Computed values

- hexagonal Yb₂Ni₁₂P₇ (P-6, #174): r2SCAN+rVV10 heat of formation -0.8 eV per atom
- iseite (Mn₂Mo₃O₈): vdW-DF-cx a 5.773 angstrom, lattice parameter c 10.120 angstrom; vs measured: a = 5.797 Å (Zn2Mo3O8 type, hexagonal)
- BaSnS2 (P21/c): MS2 heat of formation -1.4 eV per atom
- scheelite SrWO4 (I41/a), on the r2SCAN structure: r2SCANh calculated lowest direct bandgap 5.83 eV
- C15 SmRh₂: RPBE atomic volume 19 A^3/atom; vs measured: volume = 17.86 Å³/atom (diffraction)
- zircon GdVO₄: RPBE compression modulus 106 GPa; vs measured: bulk modulus = 114.6 GPa (powder, ultrasonic measurements)
- tetragonal BiOBr (P4/nmm, #129): r2SCAN0 a 3.899 angstrom, lattice parameter c 8.526 angstrom; vs measured: a = 3.915, c = 8.076 Å (tetragonal)
- cubic GdPd₃ (Pm-3m, #221): HSE06+D3 net spin moment 1.8 Bohr magnetons per atom; vs measured: saturation moment per atom = 1.75 μB (cubic AuCu3 type, 1.8 K, isothermal magnetisation)
- half-Heusler ZrCoSb (F-43m): HSE06+D3 isotropic shear modulus 102 GPa, polycrystalline Young's modulus E 254 GPa, polycrystalline Poisson's ratio ν 0.252, elastic modulus C11 344 GPa, elastic modulus C12 84.0 GPa, elastic modulus C13 84.0 GPa; vs measured: Young's modulus = 207 GPa (sound velocities)
- orthorhombic CsBi₃Se₅ (Pnma, #62): LDA a 22.061 angstrom, lattice parameter b 4.096 angstrom, lattice parameter c 12.244 angstrom; vs measured: a = 22.74, b = 4.171, c = 12.472 Å (293 K, diffraction, on the paper's own axes)
- monoclinic Cs₂ZnGe₃S₈ (P2₁/c, #14): r2SCAN+D4 (remark: it relaxed far from the starting structure) heat of formation -0.9 eV per atom
- orthorhombic OsSb₂ (Pnnm, #58), on the r2SCAN structure: G0W0@HSE06 calculated Eg 0.8 eV; vs measured: band gap = 0.2 eV
- orthorhombic FeOCl (Pmmn, #59): RPBE (remark: it relaxed far from the starting structure) spin magnetic moment of Fe 3.52 μ_B
- Y-124 (Ba₂YCu₄O₈): r²SCAN atomic volume 13 A^3/atom; vs measured: volume = 13.49 Å³/atom (295 K, diffraction)
- wurtzite-derived Zn₂PN₃: vdW-DF3-opt2 heat of formation -0.5 eV per atom
- antifluorite Li₂Te: HSEsol heat of formation -1.2 eV per atom; vs measured: formation enthalpy = -85 kcal/mol (298 K)